First-principles data

Task: estimate the GFN1-xTB (tight binding) result for Ni₃PtSi₄ in Cmc2₁, #36 (-0.8% uniaxial strain along [010]) (remark: doubtful: it relaxed to a cell whose proportions differ from the given one's by over 8%).
Answer: strain energy per atom 0.053 meV/atom and uniaxial tensile stress (negative in compression) -0.490 GPa

Task: estimate the DFT-LDA result for Y2PdInSn4 in P4/mmm.
Answer: DOS within ~0.2 eV of EF 0.483 states/eV per atom

Measurements on LiIrGa2 (Fm-3m) find a volume of 13.53 Å³/atom (diffraction).
Q: What does r2SCAN meta-GGA give for LiIrGa2 in Fm-3m?
A: The atomic volume is 13.7 Å3/atom.

Q: What does r2SCAN meta-GGA give for Ti3IrSi4 in Pm (-0.75% uniaxial strain along [100])?
A: The a is 4.874 Å, the lattice constant b is 3.765 Å, the lattice parameter c is 6.234 Å, the density ρ is 6.507 g/cm3, the average nearest-neighbor distance is 2.468 Å and the d_min(Si–first shell) is 2.408 Å.

Q: What does DFT (PBE) give for HgGeSe₂ in Pmn2₁, #31 (remark: doubtful: it relaxed to a cell whose proportions differ from the given one's by over 8%)?
A: The theoretical Eg^dir is 0.662 eV.

Q: What does GFN1-xTB (tight binding) give for PbSi₅C₃Ge₃ in P3m1, #156?
A: The atomic volume is 17.7 Å3/atom.

Task: estimate the MACE-MPA-0 (machine-learned potential) result for TaHfSr₂O₆ in C2/m, #12.
Answer: lowest optical-branch frequency at the BZ center (negative for an imaginary mode) 48.94 cm⁻¹

Task: estimate the DFT (PBEsol) result for LiNaC₂ in Imm2, #44.
Answer: enthalpy of formation 0.25 eV atom⁻¹